r²SCAN predicts that SrP2 (Pna21) has an average volume per atom of 27.1 Å^3/atom.

r²SCAN+rVV10 gives ordered AlSb0.5P0.5 (No. 122) an average volume per atom of 24.4 Å^3/atom.

r²SCAN gives La4Ni3Zn (No. 25) an average volume per atom of 24.0 Å^3/atom.

r²SCAN gives NiO4Sb (No. 109) an average volume per atom of 10.5 Å^3/atom.

r²SCAN predicts that Hf7O16Si (No. 1) has an average volume per atom of 11.2 Å^3/atom.

r²SCAN+U predicts that Rb2NaCrF6 (Fm-3m) has an average volume per atom of 14.8 Å^3/atom. As measured, it has a volume of 14.91 Å³/atom (diffraction).

HSE gives Ca2O7V2 (No. 2) an average volume per atom of 13.3 Å^3/atom.

r²SCAN predicts that LuRuGe2 (Pbam) has an average volume per atom of 17.1 Å^3/atom.